First-principles data

- diaoyudaoite (sodium beta-alumina): rVV10 lattice parameter a 5.667 angstrom, lattice parameter c 22.811 angstrom [measured: a = 5.59, c = 22.53 Å (beta alumina, nominal formula, Na-rich in practice)]
- dolerophanite (copper oxysulfate): DFT (PBE) formation enthalpy -0.90 eV per atom [measured: formation enthalpy -223.8 kcal/mol (single crystal, 298 K)]
- Co2VGa (Fm-3m): PBE0 lattice parameter a 5.767 angstrom [measured: a = 5.779 Å (Heusler)]
- MnPS3 (manganese phosphorus trisulfide) (#12): DFT (r2SCAN) average volume per atom 21.5 Å^3/atom
- brucite magnesium hydroxide: revPBE+D3 average volume per atom 7.9 Å^3/atom [measured: volume 8.15 Å³/atom (diffraction)]
- spinel MnFe2O4 (Fd-3m): revPBE C33 187 GPa, C44 67.4 GPa, C66 67.4 GPa
- spinel cadmium chromite (#227): hybrid DFT (HSE06) (remark: without LO-TO splitting) highest Γ-point phonon frequency 704 cm^-1 [measured: highest zone-centre phonon 647 cm⁻¹ (cubic spinel, single crystal, 290 K, Raman scattering)]
- TlBiTe2 (thallium bismuth telluride) (#166): revPBE+D3 calculated bandgap energy 0.34 eV
- Tl2Hg3Se4 (#15), using the r2SCAN-rVV10 relaxed structure: G0W0@r2SCAN calculated min. direct gap 2.00 eV [measured: optical gap 1.57 eV (at an unstated temperature)]
- rock-salt SrO (Fm-3m), on the r2SCAN structure: hybrid DFT (HSE06) calculated min. direct gap 4.89 eV [measured: smallest direct gap 5.79 eV (NaCl type, single crystal, 2 K, direct gap at X point)]
- BaMn2As2 (barium manganese arsenide) (#139): SCAN (remark: in its own antiferromagnetic order) magnetic moment per atom 0.00 μ_B/atom
- PbTaSe2 (#187): B3LYP magnetic moment per atom 0.05 μ_B/atom
- orthorhombic perovskite sodium manganese trifluoride: PBE+U formation enthalpy -3.00 eV per atom
- IrS2 (iridium disulfide) (#62): PBE0 calculated min. direct gap 2.18 eV [measured: optical gap 0.9 eV (orthorhombic, polycrystal, p-type)]
- Cu3Au-type Pd3Sn: vdW-DF3-opt2 average volume per atom 16.1 Å^3/atom [measured: volume 15.61 Å³/atom (diffraction)]
- CsCl-type thallium chloride: DFT (PBEsol) lattice parameter a 3.770 angstrom [measured: a = 3.85 Å (CsCl type, X-ray diffraction)]
- scheelite strontium tungstate: r2SCAN+D3 static dielectric constant ε_0 8.6 [measured: static permittivity 8.6 (powder, microwave permittivity measurement)]
- K4Nb2S11 (#29): r2SCAN+rVV10 average volume per atom 25.5 Å^3/atom [measured: volume 25.87 Å³/atom (293 K, diffraction)]
- anti-La2O3-type Mg3Sb2: MS2 formation enthalpy -0.37 eV per atom [measured: formation enthalpy -71.7 kcal/mol, or -0.622 eV/atom (298 K)]
- BaHgSe2 (#26): revPBE+D3 average volume per atom 30.6 Å^3/atom [measured: volume 30.76 Å³/atom (153 K, diffraction)]
- almandine (Fe3Al2Si3O12): DFT (PBE) magnetic moment per atom 0.20 μ_B/atom
- CeOs4P12 (#204): revPBE site-resolved spin magnetic moment of Ce 0.00 μ_B
- Ta4AlC3 (#194): optB86b-vdW (remark: the same as without the splitting, since it is a metal in optB86b-vdW) ω_max(Γ) with LO-TO splitting 715 cm^-1
- 1T-tin diselenide (#164): rVV10 lattice parameter a 3.938 angstrom, lattice parameter c 6.059 angstrom [measured: a = 3.799 Å (CdI2 type (C6))]
- RhPb (#191): optB86b-vdW average volume per atom 21.1 Å^3/atom [measured: volume 20.61 Å³/atom (diffraction)]
- chalcopyrite CuGaSe2 (I-42d): HSEsol average volume per atom 21.4 Å^3/atom [measured: volume 21.76 Å³/atom (293 K, diffraction)]
- Ti2GeC MAX phase: DFT (LDA) C33 326 GPa, C44 136 GPa, C66 117 GPa
- delafossite LaCuO2 (R-3m): r2SCAN0 lattice parameter a 3.832 angstrom, lattice parameter c 16.955 angstrom [measured: a = 3.83, c = 17.1 Å (diffraction)]
- Mn2SiO4 (Pnma): r2SCAN+D3 (remark: D3 may have made this false) formation enthalpy -2.47 eV per atom [measured: formation enthalpy -413.3 kcal/mol, or -2.56 eV/atom (tephroite, 298 K)]
- Ca2N (dicalcium nitride) (#166): optB86b-vdW C33 58.9 GPa, C44 4.2 GPa, C66 38.0 GPa
- Co2TiGa (#225): AM05 magnetic moment per atom 0.23 μ_B/atom [measured: saturation moment per atom 0.188 μB (L2_1)]
- ε-iron monosilicide (#198): BEEF-vdW (remark: without LO-TO splitting) highest Γ-point phonon frequency 466 cm^-1 [measured: highest zone-centre phonon 466 cm⁻¹ (cubic, single crystal, 20 K, infrared reflectivity with Kramers-Kronig analysis)]